Computed values

## GeSi5C5Sn (Pm), +2% biaxial strain in the (001) plane
PBE+D3(BJ) results
atomic volume: 12.8 A^3/atom

## zinc-blende cadmium(II) oxide, -1% biaxial strain in the (110) plane
GGA-PBE results
atomic volume: 16.9 A^3/atom
experiment: unstrained CdO (Fm-3m): volume 12.95 Å³/atom (diffraction)

## MgCO₃ (magnesium carbonate) (Pnma)
GGA-PBE results
atomic volume: 10.0 A^3/atom
experiment: MgCO3 (R-3c): volume 9.32 Å³/atom (diffraction)

## Al-Cu compound AlCu (R-3m)
GGA-PBE results
atomic volume: 13.7 A^3/atom
experiment: AlCu (C2/m): volume 14.03 Å³/atom (diffraction)

## hafnium titanium vanadium oxide HfTi₂VO₈ (Pmmm), -1% uniaxial strain along [001]
MACE-MPA-0 (machine-learned potential) results
atomic volume: 11.1 A^3/atom

## Rh-Co compound Rh₃Co₇ (P3m1), -1% biaxial strain in the (0001) plane
GGA-PBEsol results
atomic volume: 11.4 A^3/atom

## YAlO₃ (yttrium orthoaluminate) (R-3c)
MACE-MPA-0 (machine-learned potential) results
atomic volume: 10.4 A^3/atom
experiment: YAlO3 (P63/mmc): volume 12.34 Å³/atom (diffraction)

## BiInSe₂Te (R3m)
PET-OMAD-S+D3(BJ) (machine-learned potential) results
atomic volume: 26.4 A^3/atom

## C40 tungsten disilicide
r²SCAN results
atomic volume: 13.3 A^3/atom
experiment: WSi2 (I4/mmm): volume 13.48 Å³/atom (diffraction)

## In₂Te₅ (diindium pentatelluride) (I4/m)
GGA-PBE results
atomic volume: 36.9 A^3/atom
experiment: In2Te5 (C2/c): volume 35.19 Å³/atom (diffraction)

## In2O (Pn-3m)
LAK results
atomic volume: 22.2 A^3/atom

## Zn-Al compound ZnAl₂ (P-3m1), -2% biaxial strain in the (0001) plane
r²SCAN results
remark: doubtful: the k-mesh, or the interpolation on it, may be too coarse
atomic volume: 15.1 A^3/atom